## AgPb2Br5 in C2/c, at 1.5 GPa
DFT-PBEsol results
remark: without LO-TO splitting
maximum zone-center phonon frequency (no LO-TO splitting): 148 cm^-1

## Sr₂LaAgF₈ in I4/mmm, #139
TASK results
calculated direct band gap: 5.633 eV

## PbHgS₂ in Amm2, #38
rVV10 results
formation energy: -0.30 eV atom⁻¹

## TaNO in C2/m, #12
r2SCAN+D3(BJ) results
remark: without LO-TO splitting
maximum zone-center phonon frequency (no LO-TO splitting): 974 cm^-1
lab value: TaNO (P21/c): highest zone-centre phonon = 835 cm⁻¹ (powder, Raman at ambient conditions)

## NbOIBr₂ in C2, #5
optB88-vdW results
mean atomic volume: 26.9 Å3/atom

## ordered RbKSe₀.₅S₀.₅ in Pmn2₁, #31, +0.5% biaxial strain parallel to (010)
DFT-r2SCAN results
calculated direct band gap: 2.667 eV

## CsKNa2Se2 in P4mm, on the lattice of CsKNa2S2
MS0 results
calculated VBM–CBM gap: 3.13 eV

## Ca₂TiO₄ in I4/mmm, #139
DFT-PBEsol results
remark: without LO-TO splitting
maximum zone-center phonon frequency (no LO-TO splitting): 623 cm^-1

## Ta₂W₃ in R3̄m, #166
DFT-HSE06 results
mean atomic volume: 16.5 Å3/atom

## Gd2Si2O7 in C2/m
rigid-ion Morse (force field) results
shear modulus (VRH average): 56.00 GPa
Young's modulus E in the Hill approximation: 144.5 GPa
Poisson's ratio (Hill): 0.290
polycrystalline longitudinal elastic wave velocity vl: 5.943 km s⁻¹
transverse acoustic velocity vT in polycrystalline form: 3.232 km s⁻¹
Debye temperature from elastic constants: 449.8 K

## Ta₂RuCu in Cmmm, #65
SevenNet-0 (machine-learned potential) results
remark: doubtful: it relaxed to a cell whose proportions differ from the given one's by over 8%
mean atomic volume: 15.8 Å3/atom

## BaPt2As in I-42d, -3% uniaxial strain along [110], other dimensions held
PET-OMat-S (machine-learned potential) results
remark: without LO-TO splitting
maximum zone-center phonon frequency (no LO-TO splitting): 317 cm^-1

## AgSn₃ in P4/mmm, #123
WC results
density of states within about 0.2 eV of the Fermi energy: 0.450 states/eV per atom
average electron speed at the Fermi level: 10.20 10⁵ m/s

## IrAg₂CuAl₄ in P3m1, #156
OFR2 results
remark: doubtful: it includes the strain energy of another functional's geometry
formation energy: -0.29 eV atom⁻¹

## Ga₂S₂Se in I4₁md, #109
DFT-HSE06 results
formation energy: -0.77 eV atom⁻¹

## GaAl3P2As2 in Pmm2, at 1.5 GPa
DFT-r2SCAN results
longest Al bond length in the first coordination shell: 2.428 Å
(V − V0)/V0: -1.728 %

## ordered AlP₀.₈Sb₀.₂ in Cm, #8, in the unit cell of Ga₅P₄Sb
DFT-r2SCAN results
calculated direct band gap: 1.063 eV

## ScGa₂ in Cmcm, #63
r2SCAN+D3(BJ) results
mean atomic volume: 18.0 Å3/atom
lab value: ScGa2 (Imma): volume = 18.06 Å³/atom (diffraction)

## ordered Mg₀.₂₅Hg₀.₂₅Zn₀.₅Te in P3m1, #156, -3% biaxial strain parallel to (0001)
DFT-r2SCAN results
calculated VBM–CBM gap: 0.86 eV

## zinc-blende CdS in F-43m
DFT-r2SCAN results
direction-averaged lattice contribution to the thermal conductivity at 300 K: 15.84 W/mK
κl,avg (300 K, no isotope scattering): 16.74 W/mK
lab value: CdS (P63mc): thermal conductivity = 16 W/(m K) (300 K)

## ordered Sn₀.₂₅Ge₀.₇₅Se₀.₅Te₀.₅ in Cm, #8
DFT-r2SCAN results
remark: doubtful
average electron effective mass: 0.22 m_0

## CaGa4 in I4/mmm
MACE-MPA-0 (machine-learned potential) results
mean atomic volume: 20.6 Å3/atom

## Lu₄C₃ in I4̄3d, #220
SCAN results
remark: doubtful: it includes the strain energy of another functional's geometry
formation energy: -0.52 eV atom⁻¹

## Mg2CuAu4 in I4/mmm
DFT-r2SCAN results
mass density: 12.07 g/cm³
average nearest-neighbor distance: 2.779 Å
a: 5.674 Å
c lattice constant: 7.690 Å
⟨dNN⟩ (Cu site, 12-fold coordination): 2.798 Å